DFT results

compound	space group	system	method	volume [Å^3/atom]	lab value
Ge2STe	Cm	-	DFT (PBEsol)	22.8	-
Rb3Na2Br5	I4/mmm	+3% isotropic strain within the (001) plane	r²SCAN+D3(BJ)	37.2	-
Ge2Sn2S3Se	Pm	under 6 GPa pressure	optB88-vdW	22.1	-
VTa2NbO8	Cmm2	-1% isotropic strain within the (001) plane	SevenNet-0 (machine-learned potential)	12.0	-
copper zinc tin sulfide	I-4	uniaxial strain ε = +1.5% along [001]	PET-OMat-S (machine-learned potential)	20.4	unstrained Cu2ZnSnS4 (I-4): volume 20.02 Å³/atom (293 K, diffraction)
gallium(III) phosphide	-	-	DFT (PBEsol)	20.1	volume 20.24 Å³/atom (diffraction)
CdZnS2	P3m1	uniaxial strain ε = -1.2% along [0001]	DFT-LDA	21.5	-
GeSi7C8	R3m	-	GFN1-xTB (tight binding)	11.4	-
ScCo3B2	P6/mmm	+1.5% isotropic strain within the (11-20) plane	PET-MAD-S 1.6 (machine-learned potential)	10.2	unstrained ScCo3B2 (P6/mmm): volume 10.23 Å³/atom (diffraction)
Ge3C	P3m1	under 12 GPa pressure	GFN1-xTB (tight binding)	16.6	-
Cr6Cu2CN	Fm-3m	+1.2% isotropic strain within the (111) plane	CHGNet 0.3.0 (machine-learned potential)	11.1	-
ThPd2Si2	I4/mmm	+0.8% isotropic strain within the (001) plane	DFT (PBEsol)	17.6	-
Cs2Ga2SO3	R-3m	-	PW91	22.9	-
calcite-type zinc(II) carbonate	-	-	RPBE+U	9.7	volume 9.39 Å³/atom (diffraction)
NbW2CN2	Cm	+1.5% isotropic strain within the (001) plane	rev-vdW-DF2	10.7	-
YGa2AlN4	Pm	-	DFT-LDA	12.3	-
ScAs2AlO6	R3	under 7.5 GPa pressure	PET-OMat-S (machine-learned potential)	12.3	-
PbFCl-type CaFCl	-	-	AM05	17.1	volume 17.23 Å³/atom (diffraction)
CdZnSn2O6	R3	-	SevenNet-l3i5 (machine-learned potential)	12.7	-
hexagonal Na3Sb	P63/mmc	-	DFT (PBEsol)	28.8	volume 29.48 Å³/atom (diffraction)
Ge2C3	R-3m	under 3 GPa pressure	GFN1-xTB (tight binding)	11.0	-
Si3GeSn2	Imm2	uniaxial strain ε = +0.8% along [001]	DFT (PBEsol)	24.8	-
FeCo3	Pmmm	uniaxial strain ε = +2% along [010]	EAM (force field)	11.3	-
BeCdSi2P4	I-4	-	r2SCAN meta-GGA	18.9	-